* TaV4CN4 [P3m1]: SevenNet-0 (machine-learned potential) shear modulus (Hill average) 99.98 GPa, Young's modulus (Hill average) 270.5 GPa, elastic constant C11 462.6 GPa, elastic constant C12 255.5 GPa, elastic constant C13 162.9 GPa, elastic constant C33 681.3 GPa
* MgZnSSe [P63mc]: r²SCAN volume 22.7 Å³ per atom
* K$_{2}$CaIBr$_{3}$ [Cm, no. 8]: r²SCAN formation energy -2.15 eV per atom
* Ca$_{2}$Ni$_{3}$Au [R$\bar{3}$m, no. 166]: r²SCAN formation energy -0.28 eV per atom
* LiSbSe2 [R-3m]: PBEsol formation energy -0.64 eV per atom
* Pb$_{5}$S$_{3}$Te$_{2}$ [C2/m, no. 12]: r²SCAN hole mass (harmonic mean over directions) 0.152 m_e
* MnIn2S2Se2 [P1]: PBEsol (remark: without LO-TO splitting) highest zone-center phonon frequency 306 cm⁻¹
* LiYSe2 [I41/amd]: PBEsol lowest optical phonon at the zone centre (negative if imaginary) 74.15 cm⁻¹
* alpha-Sr$_{2}$VO$_{4}$, (100) biaxial strain, ε = +0.8%: r²SCAN lattice constant c 12.81 Å, density 5.214 g/cm³, mean distance to the nearest neighbour 2.106 Å, shortest distance from Sr to its first shell of neighbours 2.517 Å, longest distance from Sr to its first shell of neighbours 2.690 Å, strain normal to the (100) plane -0.520 % [expt.: unstrained Sr2VO4 (tetragonal, I4/mmm): a = 3.834, c = 12.57 Å (polycrystal, powder X-ray diffraction)]
* WPd$_{2}$ [Immm, no. 71], (001) biaxial strain, ε = +3%: HSE06 computed band gap 0.00 eV
* V4WRu [P4/mmm]: PBEsol resistivity times mean free path, ρλ (in the basal plane) 7.790 10⁻¹⁶ Ω m², resistivity times mean free path, ρλ (along c) 12.80 10⁻¹⁶ Ω m², Poisson's ratio (Hill average) 0.331, longitudinal speed of sound in a polycrystal 6.074 km/s, transverse speed of sound in a polycrystal 3.051 km/s, elastic Debye temperature 429.2 K
* AgBa2ReO6 [Fm-3m]: SCAN (remark: doubtful) hole mass (harmonic mean over directions) 0.638 m_e
* KZn2BS3Cl2 [R32]: r²SCAN density 2.682 g/cm³, mean distance to the nearest neighbour 2.173 Å, lattice constant a 6.055 Å, lattice constant c 20.34 Å, mean distance from the S site to its first shell of neighbours 1.808 Å
* K$_{2}$LuGaO$_{4}$ [P2/m, no. 10], same cell size and shape as K$_{2}$LuInO$_{4}$: r²SCAN (remark: without LO-TO splitting) highest zone-center phonon frequency 516 cm⁻¹
* MgHgO$_{2}$ [C2/c, no. 15]: PBEsol elastic Debye temperature 316.3 K
* CdO [P6$_{3}$/m, no. 176]: r²SCAN lowest optical phonon at the zone centre (negative if imaginary) 39.75 cm⁻¹, mean lattice thermal conductivity at 300 K 4.465 W/(m K), lattice thermal conductivity across the c axis at 300 K 3.124 W/(m K), lattice thermal conductivity along the c axis at 300 K 7.148 W/(m K), mean lattice thermal conductivity at 300 K with a single isotope of each element 4.532 W/(m K)
* Mg$_{2}$CdO$_{3}$ [P$\bar{3}$m1, no. 164], (10$\bar{1}$0) biaxial strain, ε = +1.6%: mBEEF energy relative to the unstrained cell 5.010 meV/atom, mean in-plane stress, positive in tension 4.901 GPa
* Hg2As3Br [C2/c]: r²SCAN computed band gap 1.21 eV
* WZr$_{4}$TiN$_{6}$ [P4mm, no. 99]: HSE06 density of states within about 0.4 eV of the Fermi level 0.358 states/eV per atom
* MgTlSbCl$_{6}$ [P312, no. 149]: LDA hole mass (harmonic mean over directions) 2.729 m_e
* Ag$_{2}$ZnI$_{4}$ [I$\bar{4}$, no. 82]: SevenNet-0 (machine-learned potential) lowest optical phonon at the zone centre (negative if imaginary) 29.50 cm⁻¹
* NaLaTe$_{2}$ [R$\bar{3}$m, no. 166]: WC computed band gap 1.46 eV
* CdSe [R3m, no. 160]: GW (G0W0@r2SCAN) computed smallest direct gap 1.414 eV [expt.: CdSe (P63mc): band gap 1.74 eV (300 K)]
* Sc2AlSiGe [Imm2]: r²SCAN density 4.023 g/cm³, mean distance to the nearest neighbour 2.607 Å, lattice constant a 3.937 Å, lattice constant b 8.076 Å, lattice constant c 5.650 Å, mean distance from the Sc site to its 8 nearest neighbours 2.909 Å
* Ca$_{2}$TaN$_{3}$ [C2/c, no. 15]: PET-OMat-S+D3(BJ) (machine-learned potential) formation energy -1.41 eV per atom
* MgCdS2 [R3m]: PBEsol on HSE06 bands+SOC electron mobility at 300 K (mean over directions) 280.3 cm²/(V s), electron mobility at 300 K (in the basal plane) 283.7 cm²/(V s), electron mobility at 300 K (along c) 273.6 cm²/(V s), hole mobility at 300 K (mean over directions) 19.32 cm²/(V s), hole mobility at 300 K (in the basal plane) 26.12 cm²/(V s), hole mobility at 300 K (along c) 5.733 cm²/(V s)
* LiMgPdSn-type MnFeCoSi: PBEsol+SOC net magnetic moment 1.00 μB per atom [expt.: saturation moment per atom 1.012 μB (5 K, SQUID magnetometry)]
* TiNiIn [P-62m]: PBEsol density of states within about 0.4 eV of the Fermi level 0.731 states/eV per atom, shear modulus (Hill average) 51.42 GPa, Young's modulus (Hill average) 137.4 GPa, elastic constant C11 209.2 GPa, elastic constant C12 114.1 GPa, elastic constant C13 123.1 GPa
* CaY4Se7 [Cm]: PET-OMat-S (machine-learned potential) volume 26.5 Å³ per atom
* Na$_{2}$LaBiSe$_{2}$S$_{2}$ [P2/m, no. 10]: optB88-vdW volume 26.7 Å³ per atom
* RuAl$_{2}$ [Fm$\bar{3}$m, no. 225]: vdW-DF-C09 computed band gap 0.00 eV [expt.: RuAl2 (Fddd): band gap 0.3 eV (polycrystal, 95% dense, Arrhenius fit of resistivity above 500 K)]
* CsRbK$_{2}$ZnSb$_{2}$ [R3m, no. 160]: PET-OMat-S (machine-learned potential) bulk modulus 10 GPa